Calculated properties

[DFT-r2SCAN] TaWMo (Amm2): a = 3.204 Å, unit-cell parameter b = 4.530 Å, unit-cell parameter c = 13.60 Å, calculated density = 15.50 g/cc, mean NN distance = 2.758 Å, minimum interatomic distance = 2.742 Å
[PBEsol+D3(BJ)] AlBN2(11-20) slab (P3m1, trigonal), 4.3 Å slab (remark: doubtful: it includes the strain energy of another functional's geometry): surface energy γ = 1.96 J/m²
[PBE0@PBE] InGaSe2 (R3m), sheet, 4 layers: calculated E_gap = 1.69 eV
[DFT-r2SCAN] GeO4Si(010) slab (Cmmm, orthorhombic), 9.2 Å slab: electron affinity (EA) = 5.04 eV
[DFT-r2SCAN] MgCdAsCl (P3m1), (11-20) surface, 6.6 Å film: ionization potential = 5.23 eV
[DFT-PBE] PtTl2 (I4/mcm), neutral H interstitial, 24-atom cell, Tl-rich: energy of formation = 0.36 eV
[DFT-PBEsol] Ge2Si5 (Imm2, orthorhombic), neutral silicon antisite on the germanium site (site 3 of 4), 28 atoms per supercell: average displacement of first-nearest-neighbor atoms away from the defect site = -0.033 Å, greatest distance moved by any host atom = 0.033 Å
[PBE+D3(BJ)] γ-CuI(110) slab (F-43m, cubic), 6.3 Å slab: electron affinity (EA) = 4.02 eV; vs lab value: CuI (F-43m): electron affinity = 3 eV
[HSE06+D3(BJ)] GaAlPSb (P3m1), (11-20) surface, 8.2 Å film: electron affinity (EA) = 3.59 eV
[DFT-PBEsol] AlC2Mo3 (P63/mmc, hexagonal), lead substitutional on aluminum, dopant: Pb, 12.5% (remark: doubtful: the cells may differ in a second way, such as a distortion that only some of them made, so their differences needn't come from the stated change): density of electronic states g(E) within roughly 0.4 eV on either side of the Fermi level = 0.624 states/eV per atom
[SevenNet-l3i5+D3(BJ) (machine-learned potential)] nevskite (BiSe), neutral selenium monovacancy (site 3 of 3), 36-atom supercell, Bi-rich conditions: energy of formation = 1.08 eV
[DFT-r2SCAN] GeSi3 (Cmcm), (110) surface, 12.7 Å film, hydrogen-capped: ionization potential = 4.80 eV
[optB86b-vdW] Al2Cu2Ti3 (I4mm, tetragonal), platinum substitutional on copper (site 2 of 2), dopant: Pt, 10%: density of electronic states g(E) within roughly 0.4 eV on either side of the Fermi level = 0.724 states/eV per atom
[PBE0@PBE] AgBiP2Se6 (R-3, rhombohedral), freestanding sheet, 1 layer thick (remark: doubtful: the k-mesh, or the interpolation on it, may be too coarse): calculated minimum direct energy gap = 3.289 eV; vs lab value: AgBiP2Se6 (R-3): smallest direct gap = 1.67 eV (at 20 K, by thermoreflectance, on a thin flake)
[PET-MAD-S 1.6 (machine-learned potential)] Al3GaAs3Sb (Pm): bulk modulus K = 62 GPa
[DFT-PBE] NbSSe3W (P3m1, trigonal), neutral selenium antisite on the sulfur site, 24 atoms per supercell: density of electronic states g(E) within roughly 0.4 eV on either side of the Fermi level = 0.369 states/eV per atom
[HSE06@PBE] hawleyite (CdS), (110) face, 8.2 Å slab: ionization potential = 6.66 eV; vs lab value: CdS (phase not stated): ionisation energy = 6.7 eV (single crystal, (110) face, 1x1 surface)
[DFT (LDA)] InAlAs2 (P1), neutral As vacancy (site 1 of 6), 24-atom cell, from the pure elements (remark: doubtful: it includes the strain energy of another functional's geometry): energy of formation = 3.45 eV
[LAK] cubic Cl2Sr, neutral hydrogen in an interstitial position, 24-atom supercell, Sr-rich conditions (remark: doubtful: it includes the strain energy of another functional's geometry): energy of formation = 2.24 eV
[DFT-PBEsol] dhcp Co: density of electronic states g(E) within roughly 0.2 eV on either side of the Fermi level = 0.885 states/eV per atom, average Fermi velocity = 3.274 10⁵ m/s, near-EF spin polarization = -63.51 %, maximum local spin moment = 1.679 μ_B; vs lab value: Co (phase not stated): ordered moment = 1.71 μB (for Co, net of 3d and 4s parts, neutron diffraction)
[DFT-PBE] AlCu2InO4(010) slab (C2/m, monoclinic), 7.6 Å slab: calculated minimum direct energy gap = 0.307 eV
[DFT-PBE] VNbS4, sheet: magnetic moment = 0.22 μ_B/atom
[DFT-PBE] AsIn3P2 (I-4m2, tetragonal), sulfur substitutional on arsenic, 1 in every 5 substituted (remark: doubtful: it includes the strain energy of another functional's geometry): substitutional energy = -0.05 eV
[SevenNet-0 (machine-learned potential)] GaO6Sc3 (R3, rhombohedral): volume per atom = 11.5 Å³/atom